1. tetragonal ordered PbSe₀.₅Te₀.₅ (No. 115): HSEsol theoretical E_gap 0.58 eV [measured: PbSe0.5Te0.5 (alloy, Fm-3m): band gap 0.3 eV (300 K, optical gap)]
2. cubic YCoS₃ (No. 221): PET-OMat-S (machine-learned potential) atomic volume 17.9 Å3/atom
3. body-centered cubic Al: revPBE+D3(BJ) (remark: doubtful) average Fermi velocity 16.13 10⁵ m/s
4. NbMoS4 (P-6m2), -1.5% uniaxial strain along [11-20]: PBE+D3(BJ) theoretical E_gap 0.00 eV
5. hexagonal NiSc₂SnO₆ (No. 187): optB88-vdW atomic volume 12.2 Å3/atom
6. D022 TiAl₃ (No. 139), P = 6 GPa: GGA-PBEsol ρλ perpendicular to the c-axis 13.74 10⁻¹⁶ Ω m², ρλ along the c-axis 14.58 10⁻¹⁶ Ω m²
7. ilmenite-type MgSiO₃: PET-OMat-S (machine-learned potential) G_H 118.3 GPa, E_Hill 293.4 GPa, elastic stiffness coefficient c11 416.7 GPa, elastic stiffness coefficient c12 137.3 GPa, elastic stiffness coefficient c13 68.13 GPa, elastic stiffness coefficient c33 336.0 GPa [measured: shear modulus 130 GPa (Brillouin scattering), C11 457 GPa (single crystal, Brillouin spectroscopy at room conditions), C12 168 GPa (ilmenite, single crystal), C13 70 GPa (ilmenite structure, 298 K), C33 382 GPa (ilmenite structure, 298 K); MgSiO3 (phase not stated): Young's modulus 90 GPa (ceramic)]
8. monoclinic Ni₃Ag₂CuSn₂ (No. 6): MACE-MPA-0 (machine-learned potential) bulk modulus 108 GPa
9. tetragonal ordered In₀.₂₅Ga₀.₂₅Al₀.₅N (No. 111), (100) plane strained biaxially by +3%: DFT-LDA atomic volume 11.8 Å3/atom
10. orthorhombic Mg₁₄SnSb (No. 38), (001) plane strained biaxially by +1.2%: GGA-PBEsol (remark: doubtful) elastic strain energy 1.708 meV atom⁻¹
11. Ni5Au3 (I4/mmm), -3% biaxial strain in the (110) plane: r²SCAN theoretical E_gap 0.00 eV
12. monoclinic Y₃Sc₂GaN₆ (No. 8): GGA-PBE (remark: doubtful: it includes the strain energy of another functional's geometry) E_form -1.41 eV/atom
13. cubic ordered Sn₀.₆₂₅Si₀.₃₇₅ (No. 215): PET-OMat-S (machine-learned potential) bulk modulus 46 GPa
14. NbSiC2 (P63mc), P3m1 order with 50% unlike pairs: GGA-PBEsol theoretical E_gap 0.00 eV
15. ε-Fe: GGA-PBE near-Fermi-level density of states (DOS, window half-width ≈ 0.2 eV) 1.260 states/eV per atom, average Fermi velocity 3.600 10⁵ m/s, G_H 188.1 GPa, E_Hill 464.4 GPa, elastic stiffness coefficient c11 544.9 GPa, elastic stiffness coefficient c12 173.3 GPa [measured: Fe (Im-3m): shear modulus 81.6 GPa (293 K); Fe (bcc, Im-3m): Young's modulus 197 GPa]
16. cubic HfO₂: GGA-PBEsol hole eff. mass (directional harmonic avg.) 0.716 m0
17. monoclinic ordered Hf₀.₅Zr₀.₅O₂ (No. 7), (001) plane strained biaxially by -3%: HSE06@PBE theoretical smallest direct gap 6.047 eV
18. rhombohedral RuIr₃O₈ (No. 148), (112̄0) plane strained biaxially by +1%: GGA-PBE atomic volume 10.0 Å3/atom
19. cubic AuNiZn₂ (No. 225): PW91 near-Fermi-level density of states (DOS, window half-width ≈ 0.2 eV) 0.436 states/eV per atom, average Fermi velocity 8.118 10⁵ m/s
20. tetragonal ordered Ca₀.₅Sr₀.₅TiO₃ (No. 123), keeping the CaSrHf₂O₆ lattice: GGA-PBE CBM effective mass 0.63 m0
21. rhombohedral CdCl₂ (No. 166), strained +4.5% in shear between [11̄00] and [0001]: rev-vdW-DF2 (remark: without LO-TO splitting) highest Γ-point phonon frequency 224 cm^-1
22. trigonal ZrSiC₂ (No. 156), P = 9 GPa: GGA-PBEsol lattice parameter a 3.239 Å, unit-cell parameter c 38.58 Å, mass per unit volume 4.754 g/cm^3, average nearest-neighbor distance 1.956 Å, shortest Si–neighbor distance in the first coordination shell 1.825 Å, distance from silicon to the furthest atom in its first coordination sphere 1.955 Å
23. ZrS₃, 2D slab: r²SCAN E_vac − E_CBM 4.79 eV
24. hexagonal Ge₂SiC (No. 187), P = 1.5 GPa: GFN1-xTB (tight binding) (remark: without LO-TO splitting) highest Γ-point phonon frequency 558 cm^-1